Crystal  Space group  System  Method  Remark  Result  experiment
BaBiSbB<sub>2</sub>O<sub>7</sub>  R3  -  GGA-PBEsol  -  orientationally averaged effective hole mass (harmonic average) 1.186 m_e  -
KTlCdSnTe<sub>4</sub>  I222  -  revTPSS  -  average electron effective mass 0.27 m_e  -
In<sub>3</sub>Cu<sub>2</sub>Co<sub>2</sub>Sb<sub>3</sub>  P3m1  -  GGA-PBEsol  -  ΔH<sub>f</sub> -0.01 eV/atom  -
Sn<sub>2</sub>Ge<sub>5</sub>Se<sub>3</sub>Te<sub>4</sub>  Cm  -  GGA-PBEsol  -  volume per atom 26.5 Å3/atom  -
Na<sub>2</sub>ZrSeO<sub>6</sub>  R-3  (0001) in-plane biaxial strain of +2%  LDA (VWN)  -  theoretical E<sub>g</sub> 1.76 eV  -
AuCuBi<sub>2</sub>O<sub>2</sub>S<sub>2</sub>  P-4m2  cell parameters taken from AgCuBi<sub>2</sub>O<sub>2</sub>S<sub>2</sub>  G0W0+BSE  -  median optical transition energy 4.018 eV  -
Ca2TeF2  P-3m1  -  AM05  -  theoretical lowest direct bandgap 1.734 eV  -
ScHSSe  Cmc2<sub>1</sub>  -  r²SCAN+rVV10  -  theoretical E<sub>g</sub> 1.35 eV  -
Cu3AsS4  Pm  -  HSE  doubtful: it includes the strain energy of another functional's geometry  ΔH<sub>f</sub> -0.14 eV/atom  Cu3AsS4 (phase not stated): formation enthalpy -172.2 kJ/mol, or -0.2231 eV/atom (298 K, EMF)
germanium diselenide  I-42d  (001) in-plane biaxial strain of +0.8%  HSE  -  a-axis lattice constant 6.059 Å; lattice parameter c 9.444 Å; ρ 4.417 g/cm3; average nearest-neighbor distance 2.370 Å; shortest Ge–neighbor distance in the first coordination shell 2.370 Å; maximum first-shell bond length around germanium 2.370 Å  unstrained GeSe2 (I-42d): a = 5.731, c = 9.691 Å (powder X-ray diffraction); unstrained GeSe2 (layered, α-GeS2 type, P21/c): density 4.39 g/cm³
LaSc3As4  Cmmm  -  HSE  doubtful: it includes the strain energy of another functional's geometry  ΔH<sub>f</sub> -1.60 eV/atom  -
MgZrHg  P4/nmm  cell parameters taken from MgZrZn  r²SCAN  -  average nearest-neighbor distance 2.902 Å; mean distance between the mercury site and the 12 closest atoms 3.001 Å  -
Rb2AgAuH6  I4/mmm  -  WC  doubtful  average electron effective mass 0.79 m_e  -
MgCd<sub>3</sub>  Pmmn  -  LAK  -  theoretical E<sub>g</sub> 0.00 eV  MgCd3 (DO_19, P63/mmc): band gap 0 eV (a metal, no gap)
K2AgCuTe2  P-6m2  -  r²SCAN  without LO-TO splitting  highest phonon wavenumber at q = 0 (without LO–TO splitting) 170 cm^-1  -
Cd<sub>2</sub>Zn<sub>2</sub>Se<sub>3</sub>Te  C2  (001) in-plane biaxial strain of +1%  B1WC  -  theoretical lowest direct bandgap 1.502 eV  -
distorted 1T-niobium ditelluride  -  (100) in-plane biaxial strain of -0.5%  GGA-PBEsol  -  DOS within ~0.2 eV of E<sub>F</sub> 0.414 states/eV per atom; strain-induced change in total energy 0.471 meV per atom; average in-plane stress (σ<sub>xx</sub> + σ<sub>yy</sub>)/2 (tensile > 0) -0.415 GPa  -
B2 RhIn  -  (110) in-plane biaxial strain of -0.5%  HSE  -  DOS within ~0.2 eV of E<sub>F</sub> 0.334 states/eV per atom; average electron speed at the Fermi level 7.606 10⁵ m/s  -
In3Al2Sb5  C2/m  -  PET-OMat-S (machine-learned potential)  -  ΔH<sub>f</sub> 0.05 eV/atom  -
Ge<sub>5</sub>SSe<sub>3</sub>Te  R3m  ordered R3m structure with 7% unlike-atom pairs  HSE  -  theoretical E<sub>g</sub> 0.24 eV  -
IrCo<sub>2</sub>  P-3m1  -  MACE-MPA-0 (machine-learned potential)  -  volume per atom 12.4 Å3/atom  -
VMnFe4  F-43m  -  GGA-PBEsol  doubtful; without LO-TO splitting  highest phonon wavenumber at q = 0 (without LO–TO splitting) 466 cm^-1  -
YRu<sub>2</sub>Cd<sub>3</sub>  P6/mmm  under 10 GPa pressure  HSE  -  theoretical E<sub>g</sub> 0.00 eV  -
Co6PtNi2  P-3m1  -  PET-OMat-S (machine-learned potential)  without LO-TO splitting  highest phonon wavenumber at q = 0 (without LO–TO splitting) 280 cm^-1  -